First-principles data

compound; symmetry; system; functional; remark; highest-frequency Γ mode without LO–TO splitting [cm^-1]; lab value
diamond cubic elemental tin; -; -0.8% uniaxial strain parallel to [001]; PBE+D3(BJ); without LO-TO splitting; 182; Sn (alpha-Sn, diamond structure, Fd-3m): highest zone-centre phonon 197 cm⁻¹ (film, Raman spectroscopy)
LiFeN; P63mc, hexagonal; -; DFT (PBEsol); without LO-TO splitting; 750; -
hexagonal-diamond germanium; -; -; GFN1-xTB (tight binding); without LO-TO splitting; 232; highest zone-centre phonon 299 cm⁻¹ (4-layer polytype, powder, Raman)
MnFeCo3Pt3; R-3m, rhombohedral; -; PET-OMat-S (machine-learned potential); without LO-TO splitting; 271; -
3R-calcium disilicide; R-3m, rhombohedral; -1.2% (0001) biaxial strain; PET-OMat-S (machine-learned potential); without LO-TO splitting; 427; unstrained CaSi2 (layered Zintl phase, R-3m): highest zone-centre phonon 415 cm⁻¹ (powder, Raman spectroscopy)
Ti2NbGe6; C222; -; PET-OMat-S (machine-learned potential); without LO-TO splitting; 273; -
Ag2Au7Sn3; P3m1, trigonal; -; MACE-MPA-0 (machine-learned potential); without LO-TO splitting; 118; -
D022 titanium trialuminide; -; -1.6% uniaxial strain parallel to [110]; PET-OMat-S (machine-learned potential); without LO-TO splitting; 365; -
Ga2AlP3; P3m1, trigonal; +2.4% (0001) biaxial strain; GFN1-xTB (tight binding); without LO-TO splitting; 398; -
alpha-tin(II) selenide; Pnma, orthorhombic; -; rVV10; without LO-TO splitting; 173; -
rock-salt ScAs; Fm-3m; +2% biaxial strain in the (001) plane, other dimensions held; DFT-LDA; without LO-TO splitting; 258; -
cadmium dolomite (MgCdC2O6); -; -; DFT (PBE); without LO-TO splitting; 1387; -